Li5Nb5Rh5Tl2In3 (#160)
functional: r²SCAN+rVV10
volume: 15.7 Å³/atom

AlMoO3 (P21/m)
functional: HSE06 with independent particles
Abbe number on HSE06's bands: 18.8
electronic permittivity by independent particles on HSE06's bands: 3.93
absorption coefficient at 193 nm on HSE06's bands: 4.27 per μm

CsCu3O2 (#164), temperature: 600, bands: hse06, carriers: holes, doping: 19
functional: strained cells' stresses (r²SCAN+U)
longitudinal modulus, as AMSET was given it: 36 GPa

Ti2GeN (#194)
functional: r²SCAN
formation energy: -1.30 eV/atom

CuCd2InS4 (I-4)
functional: r²SCAN+rVV10
density: 4.82 g/cm³
energy above competing phases: 6 meV/atom
cohesive energy: 3.42 eV/atom

Ta2WCN2 (#156)
functional: r²SCAN
volume: 10.7 Å³/atom

Hf2Te (Pnma)
functional: r²SCAN
formation energy: -0.49 eV/atom

Li3PbSb3Te7 (R3)
functional: HSE06
calculated least direct gap: 1.12 eV

KIrO2 (R-3m)
functional: r²SCAN
volume: 12.9 Å³/atom

CdZnP4(112) surface (#76)
functional: r²SCAN
remark: may be polar
surface energy: 0.75 J/m2

CuZn2AlSe4 (I-42m)
functional: r²SCAN
volume: 22.2 Å³/atom

ReIrSi3 (#60), temperature: 300
functional: Boltzmann equation in r²SCAN
mean lattice thermal conductivity in r2SCAN at 300 K: 4.45 W/(m K)
lattice thermal conductivity in its worst direction at 300 K by the Boltzmann equation in r2SCAN: 3.90 W/(m K)
ratio of the best direction's lattice thermal conductivity to the worst's at 300 K by the Boltzmann equation in r2SCAN: 1.25
mean width of the phonons, as a share of their frequency, in r2SCAN at 300 K: 1.7 %
share of the lattice thermal conductivity that is tunnelling between modes at 300 K by the Boltzmann equation in r2SCAN: 10.00 %

Ti2MoCu (P4/mmm), (110) surface
functional: r²SCAN
work function: 4.40 eV

ZnB2Se4 (#7)
functional: r²SCAN+rVV10
formation energy: -0.34 eV/atom

BeGaAsTe (#156)
functional: r²SCAN+rVV10
density: 5.19 g/cm³
energy above competing phases: 25 meV/atom
cohesive energy: 3.55 eV/atom

Mg3HgS4 (#115)
functional: r²SCAN
volume: 23.5 Å³/atom

YScTe2Se2 (P21)
functional: r²SCAN
bulk modulus: 42 GPa

VS (Cmcm)
functional: HSE06
calculated band gap: 2.41 eV

Ca2Ga2O5 (Ima2), (110) surface
functional: r²SCAN
surface energy: 1.38 J/m2

GeSi7C8 (#5)
functional: r²SCAN
density: 3.60 g/cm³
energy above competing phases: 48 meV/atom
cohesive energy: 6.31 eV/atom

Zr5ReOs4 (#83)
functional: r²SCAN
resistivity at 300 K: 3.6 μΩ cm

magnesium bismuthide (#137)
functional: r²SCAN
bulk modulus: 34 GPa
measured: Mg3Bi2 (trigonal CaAl2Si2-type, P-3m1): bulk modulus = 37 GPa (300 K, equation of state fit to powder XRD)

BaAg2SnSe4 (#23)
functional: HSE06
calculated least direct gap: 1.23 eV

RbCuS (P63/mmc), (11-22) surface
functional: r²SCAN
surface energy: 0.24 J/m2